Simulation summary

At the HSE06 level, triclinic Ba$_{2}$SnTe$_{3}$ (space group P$\bar{1}$) shows a computed largest gap near E$_{F}$ of 2.283 eV and a computed ε(lowest unoccupied) − ε(highest occupied) of 2.283 eV.

According to r2SCAN, Cd$_{\mathrm{Ga}}$ in orthorhombic AgGaO$_{2}$ (space group Pna2$_{1}$) (1 in 8) (remark: doubtful) has a computed largest gap near E$_{F}$ of 0.389 eV. Experiment gives undoped AgGaO2 (β, cristobalite structure, Pna21) a band gap of 2.18 eV.

At the HSE06 level, a B atom occupying a Zn lattice site in chalcopyrite zinc germanium diphosphide (1-in-10 replacement) shows a computed largest gap near E$_{F}$ of 1.701 eV and a computed ε(lowest unoccupied) − ε(highest occupied) of 0.000 eV. As measured, undoped ZnGeP2 (I-42d) has a band gap of 2.1 eV (single crystal, 300 K).

According to HSE06, tetragonal LiMnSb (space group P4/nmm) has a computed largest gap near E$_{F}$ of 1.283 eV, a computed ε(lowest unoccupied) − ε(highest occupied) of 1.283 eV and a maximum local spin moment of 4.373 Bohr magnetons.

According to optB86b-vdW, neutral S$_{\mathrm{Se}}$ (site 2 of 4) in trigonal Ge$_{6}$SSe$_{4}$Te (space group P3m1) (36-atom cell) has a computed largest gap near E$_{F}$ of 0.270 eV and a computed ε(lowest unoccupied) − ε(highest occupied) of 0.270 eV.

At the HSE03 level, neutral S$_{\mathrm{i}}$ in trigonal Pt$_{5}$S$_{4}$Se$_{6}$ (space group P$\bar{3}$m1) (45-atom cell) shows a computed largest gap near E$_{F}$ of 0.292 eV and a computed ε(lowest unoccupied) − ε(highest occupied) of 0.292 eV.

At the DD-r²SCANH level, neutral V$_{\mathrm{Cd}}$ in sodalite-type Cd$_{4}$Al$_{6}$O$_{12}$S (46-atom cell) shows a computed largest gap near E$_{F}$ of 2.334 eV, a computed ε(lowest unoccupied) − ε(highest occupied) of 1.696 eV, a total spin moment per cell of 2 Bohr magnetons and a maximum local spin moment of 0.566 Bohr magnetons.

At the evGW0@r²SCAN level, trigonal Cs$_{2}$CoS$_{2}$F (space group P$\bar{3}$m1) shows a computed largest gap near E$_{F}$ of 1.949 eV and a computed ε(lowest unoccupied) − ε(highest occupied) of 1.949 eV.

According to HSE06, Bi$_{\mathrm{In}}$ in WZ InP (1 in 24) has a computed largest gap near E$_{F}$ of 0.911 eV and a computed ε(lowest unoccupied) − ε(highest occupied) of 0.911 eV. In experiments on InP (P63mc), the band gap is 1.42 eV (nanostructure, 300 K, photoluminescence).

At the HSE06 level, SiO2 (space group Pnnm) shows a computed largest gap near E$_{F}$ of 7.377 eV and a computed ε(lowest unoccupied) − ε(highest occupied) of 7.377 eV. Measurements on SiO2 (quartz, P3121) find a band gap of 9.0 eV (approximate).

At the optB88-vdW level, a neutral S vacancy (site 1 of 2) in CsRbNa2S2 (space group P4mm) (48-atom cell) shows a computed largest gap near E$_{F}$ of 1.657 eV and a computed ε(lowest unoccupied) − ε(highest occupied) of 0.968 eV.

At the HSE06 level, rhombohedral FrRuF$_{6}$ (space group R$\bar{3}$m) shows a computed largest gap near E$_{F}$ of 3.833 eV, a computed ε(lowest unoccupied) − ε(highest occupied) of 3.833 eV and a maximum local spin moment of 1.899 Bohr magnetons.

According to M06-2X, H substituting for O (site 2 of 2) in YBiV2O8 (space group I-4m2) (12.5% H) has a computed largest gap near E$_{F}$ of 6.754 eV, a computed ε(lowest unoccupied) − ε(highest occupied) of 6.754 eV, a total spin moment per cell of 1 Bohr magnetons and a maximum local spin moment of 0.978 Bohr magnetons. As measured, undoped Bi0.5Y0.5VO4 (alloy, I41/amd) has a band gap of 2.7 eV (diffuse reflectance onset).

At the HSE06 level, monoclinic SnGe$_{3}$S$_{2}$Te$_{2}$ (space group Pm) shows a computed largest gap near E$_{F}$ of 0.655 eV and a computed ε(lowest unoccupied) − ε(highest occupied) of 0.655 eV.

According to LDA, stannite Cu$_{2}$CdSnTe$_{4}$ has a computed largest gap near E$_{F}$ of 0.525 eV and a computed ε(lowest unoccupied) − ε(highest occupied) of 0.000 eV.

At the HSE06 level, Si$_{\mathrm{Ni}}$ in ilmenite NiTiO$_{3}$ (space group R$\bar{3}$) (1 in 8) (remark: not the ground state) shows a computed largest gap near E$_{F}$ of 3.116 eV, a computed ε(lowest unoccupied) − ε(highest occupied) of 0.000 eV, a total spin moment per cell of 12 Bohr magnetons and a maximum local spin moment of 1.687 Bohr magnetons.

At the DSH level, Ru$_{\mathrm{Al}}$ in ScAlO$_{3}$ perovskite (1 in 8) shows a computed largest gap near E$_{F}$ of 4.024 eV, a computed ε(lowest unoccupied) − ε(highest occupied) of 4.024 eV, a total spin moment per cell of 1 Bohr magnetons and a maximum local spin moment of 0.893 Bohr magnetons.

At the HSE06 level, triclinic Cu$_{4}$Zn$_{2}$Sn$_{2}$TeS$_{5}$Se$_{2}$ (space group P1) (middle pair) shows a computed largest gap near E$_{F}$ of 1.045 eV, a computed ε(lowest unoccupied) − ε(highest occupied) of 1.045 eV and a pair binding energy (negative = bound) of 0.011 eV.

According to PBEsol, neutral V$_{\mathrm{H}}$ in rhombohedral Li$_{4}$RuH$_{6}$ (space group R$\bar{3}$c) (44-atom cell) (remark: doubtful) has a computed largest gap near E$_{F}$ of 0.635 eV.

According to HSE06, Se substituting for Cl (6-fold site) in RbCl2 (space group I4/mmm) (1 in 20) has a computed largest gap near E$_{F}$ of 1.589 eV, a total spin moment per cell of 1 Bohr magnetons and a maximum local spin moment of 0.521 Bohr magnetons.

According to HSE06, neutral V$_{\mathrm{Te}}$ (3-fold site) in monoclinic Cs$_{2}$CaCd$_{2}$Te$_{4}$ (space group C2/m) (36-atom cell) has a computed largest gap near E$_{F}$ of 1.811 eV and a computed ε(lowest unoccupied) − ε(highest occupied) of 1.811 eV.

According to DD-RSH-CAM, B$_{\mathrm{Sb}}$ (3-fold site) in orthorhombic Sb$_{2}$S$_{3}$ (1 in 24) has a computed largest gap near E$_{F}$ of 1.836 eV and a computed ε(lowest unoccupied) − ε(highest occupied) of 1.836 eV. When undoped Sb2S3 (Pnma) is measured, the band gap is 1.7 eV (0 K).

According to r²SCAN+SOC, Tl$_{\mathrm{Ga}}$ in tetragonal Zr$_{2}$Pt$_{2}$GaBi (space group I$\bar{4}$2d) (1 in 4) has a computed largest gap near E$_{F}$ of 0.889 eV and a computed ε(lowest unoccupied) − ε(highest occupied) of 0.889 eV.

At the GW (G₀W₀@r²SCAN) level, neutral V$_{\mathrm{O}}$ (site 1 of 4) in orthorhombic SrSc$_{2}$TiO$_{6}$ (space group Pmn2$_{1}$) (40-atom cell) shows a computed largest gap near E$_{F}$ of 2.804 eV and a computed ε(lowest unoccupied) − ε(highest occupied) of 1.914 eV.